Computed values

crystal	symmetry	case	theory	remark	result	lab value
Zr6FeZn	C2/m	-	r2SCAN meta-GGA	-	lattice constant a 6.471 Å; lattice constant b 6.471 Å; lattice constant c 8.447 Å	-
BaLa2FeS5	I4/mcm	-	r2SCAN meta-GGA	-	lattice constant a 8.012 Å; lattice constant c 13.51 Å	-
Sc2Ni4GaGe3	P-4m2	Zn substituting for Ge (4-fold site), 1 in 12	r2SCAN meta-GGA	-	lattice constant a 3.855 Å; lattice constant c 9.905 Å; mean distance from the doped site to its 4 nearest neighbours 2.420 Å; change in volume per atom -0.024 %	-
CuIrCl6	C2/m	-	r2SCAN+D3(BJ)	-	lattice constant a 6.167 Å; lattice constant b 10.29 Å; lattice constant c 6.174 Å	-
ilmenite-type CaSnO3	-	cadmium at the tin position, substitution level 1/6	r2SCAN meta-GGA	-	lattice constant a 5.546 Å; lattice constant c 15.34 Å; mean distance from the doped site to its 6 nearest neighbours 2.209 Å; change in volume per atom 1.123 %	-
Zr6FeSb2	P31m	tantalum at the zirconium position (14-fold site), substitution level 1/18	r2SCAN meta-GGA	-	lattice constant a 7.784 Å; lattice constant c 3.612 Å; mean distance from the doped site to its 2 nearest neighbours 2.451 Å; change in volume per atom -0.921 %	-
Ta2NbRu2Cu	-	(110)-oriented slab, thickness t ≈ 8 Å	DFT (PBEsol)	-	lattice constant a 4.275 Å; lattice constant b 10.06 Å; mean distance to the nearest neighbour 2.565 Å; height between the outermost atoms 6.836 Å	-
alpha-V2O5	Pmmn	Bi substituting for V, 1 in 8	r2SCAN meta-GGA	-	lattice constant a 3.589 Å; lattice constant b 11.57 Å; lattice constant c 4.509 Å; mean distance from the doped site to its 5 nearest neighbours 2.072 Å; change in volume per atom 4.897 %	-
InB4PSb4	I-4	-	r2SCAN meta-GGA	-	lattice constant a 8.445 Å; lattice constant c 5.366 Å	-
Na2LaO6I	R-3	-	DFT (PBEsol)	-	lattice constant a 5.822 Å; lattice constant c 14.14 Å	-
BaCu2Te2	Pnma	-	HSE06 hybrid DFT	-	lattice constant a 10.23 Å; lattice constant b 4.469 Å; lattice constant c 11.49 Å; density 6.572 g/cm³; mean distance to the nearest neighbour 2.794 Å; shortest distance between two atoms 2.623 Å	a = 10.124, b = 4.458, c = 11.464 Å (powder X-ray diffraction, on the paper's own axes)
Al2SiO5	Pnnm	arsenic at the aluminum position (5-fold site), substitution level 1/16	HSE06 hybrid DFT	-	lattice constant a 7.869 Å; lattice constant b 7.952 Å; lattice constant c 5.578 Å; mean distance from the doped site to its 5 nearest neighbours 2.022 Å; change in volume per atom 2.136 %	-
In3Ga3P2Sb4	C222	-	r2SCAN meta-GGA	-	lattice constant a 6.106 Å; lattice constant b 18.33 Å; lattice constant c 6.158 Å; density 5.313 g/cm³; mean distance to the nearest neighbour 2.594 Å; mean distance from Sb to its 4 nearest neighbours 2.714 Å	-
SrCeI4	C2/c	-	DFT (PBEsol)	-	lattice constant a 10.06 Å; lattice constant b 14.58 Å; lattice constant c 7.355 Å; density 5.483 g/cm³; mean distance to the nearest neighbour 3.277 Å; β of the conventional cell 124.4 °	b = 14.783 Å (single crystal, single-crystal X-ray diffraction, on the paper's own axes)
HfSnSe2Te2	P-3m1	tantalum at the hafnium position, substitution level 1/4	r2SCAN+D3(BJ)	-	lattice constant a 3.857 Å; lattice constant c 12.96 Å; mean distance from the doped site to its 6 nearest neighbours 2.815 Å; change in volume per atom -1.964 %	-
UCoAl	P-62m	mercury at the aluminum position, substitution level 1/9	DFT (PBEsol)	-	lattice constant a 6.474 Å; lattice constant c 3.999 Å; mean distance from the doped site to its 12 nearest neighbours 2.896 Å; change in volume per atom 1.390 %	-
MoNiCu2	P4mm	cobalt at the nickel position, substitution level 1/8	r2SCAN meta-GGA	-	lattice constant a 2.595 Å; lattice constant c 7.270 Å; mean distance from the doped site to its 12 nearest neighbours 2.570 Å; change in volume per atom 0.240 %	-
AgSb3	R-3m	-	r2SCAN meta-GGA	-	lattice constant a 4.208 Å; lattice constant c 20.59 Å	-
Nb2Pd4TlGa	Pmmm	-	r2SCAN meta-GGA	-	lattice constant a 2.912 Å; lattice constant b 5.869 Å; lattice constant c 7.676 Å; density 11.21 g/cm³; mean distance to the nearest neighbour 2.797 Å; mean distance from Tl to its 12 nearest neighbours 2.869 Å	-
ordered HfS0.5Se1.5	P2/m	-	r2SCAN+D3(BJ)	-	lattice constant a 6.157 Å; lattice constant b 3.725 Å; lattice constant c 12.88 Å	-
Nb2Mo3S7Se3	Cm	-	r2SCAN+D3(BJ)	-	lattice constant a 12.48 Å; lattice constant b 3.277 Å; lattice constant c 14.64 Å	-
Ta3IrRh2	P4/mmm	-	r2SCAN meta-GGA	-	lattice constant a 2.862 Å; lattice constant c 11.49 Å; density 16.59 g/cm³; mean distance to the nearest neighbour 2.784 Å; shortest distance between two atoms 2.777 Å	-
MoO2Cl2	Cc	-	r2SCAN+rVV10	-	lattice constant a 14.29 Å; lattice constant b 3.928 Å; lattice constant c 7.702 Å	-
Mg3Cd3S2Se4	P3m1	bromine at the sulfur position (next to 4 Mg), substitution level 1/8	r2SCAN meta-GGA	-	lattice constant a 4.257 Å; lattice constant c 20.53 Å; mean distance from the doped site to its 4 nearest neighbours 2.798 Å; change in volume per atom 1.814 %	-
Rb2PdSe2	Immm	-	r2SCAN meta-GGA	-	lattice constant a 3.807 Å; lattice constant b 7.663 Å; lattice constant c 10.15 Å	-
TaSn2Se6	-	free-standing 2D crystal	r2SCAN meta-GGA	-	lattice constant a 3.713 Å; lattice constant b 20.28 Å; height between the outermost atoms 3.225 Å	-
HfV2MoO6	R3	titanium at the vanadium position (site 1 of 2), substitution level 1/8	r2SCAN meta-GGA	doubtful	lattice constant a 5.170 Å; lattice constant c 14.53 Å; change in volume per atom 4.203 %	-
HfTi7C4N4	R3m	bismuth at the titanium position (site 6 of 7), x_Bi = 4.76%	r2SCAN meta-GGA	-	lattice constant a 3.087 Å; lattice constant c 60.52 Å; mean distance from the doped site to its 6 nearest neighbours 2.321 Å; change in volume per atom 2.973 %	-
BaPd4B	Pnma	gold at the palladium position (11-fold site), substitution level 1/16	r2SCAN meta-GGA	-	lattice constant a 6.152 Å; lattice constant b 5.657 Å; lattice constant c 12.11 Å; mean distance from the doped site to its nearest neighbour 2.344 Å; change in volume per atom 0.884 %	-
SrNi2F6	C2/m	-	r2SCAN meta-GGA	-	lattice constant a 5.237 Å; lattice constant b 9.060 Å; lattice constant c 5.242 Å; density 4.259 g/cm³; mean distance to the nearest neighbour 2.051 Å; mean distance from Sr to its 6 nearest neighbours 2.434 Å	-
MgLa2TiO6	P2_1/c	carbon at the oxygen position (site 3 of 3), substitution level 1/24	r2SCAN meta-GGA	-	lattice constant a 5.593 Å; lattice constant b 5.623 Å; lattice constant c 9.685 Å; mean distance from the doped site to its 2 nearest neighbours 2.131 Å; change in volume per atom 1.333 %	-
Ti3Al	P63/mmc	Au substituting for Al, 1 in 6	r2SCAN meta-GGA	-	lattice constant a 5.736 Å; lattice constant c 4.662 Å; mean distance from the doped site to its 12 nearest neighbours 2.880 Å; change in volume per atom 0.219 %	-